DFT results

Task: estimate the TM result for InSiCN (space group P3m1).
Answer: mean atomic volume 12.5 Å³/atom

Q: What does vdW-DF3-opt2 give for Sr$_{2}$SCl$_{2}$ (space group R$\bar{3}$m)?
A: The mean atomic volume is 29.3 Å³/atom.

Q: What does HSE give for BaAu2SnS4 (space group I222)?
A: The mean atomic volume is 27.2 Å³/atom.

Task: estimate the r²SCAN result for rocksalt ZrN (space group Fm$\bar{3}$m) (biaxial ε$_{∥}$ = -1.5%, (111) plane).
Answer: mean atomic volume 11.9 Å³/atom
Experimentally, unstrained ZrN (Fm-3m) has a volume of 11.99 Å³/atom (diffraction).

Task: estimate the optPBE-vdW result for ZrTa$_{2}$C (space group Cmmm) (biaxial ε$_{∥}$ = +1%, (001) plane).
Answer: mean atomic volume 16.7 Å³/atom

Task: estimate the PET-OMat-S (machine-learned potential) result for In$_{2}$BiSe (space group R$\bar{3}$m).
Answer: mean atomic volume 28.8 Å³/atom

Task: estimate the GGA-PBEsol result for Hf$_{3}$ScP$_{4}$ (space group P3m1).
Answer: mean atomic volume 17.7 Å³/atom

Task: estimate the r²SCAN result for IrNiCu (space group I4mm) (pressurized to 10 GPa).
Answer: mean atomic volume 11.7 Å³/atom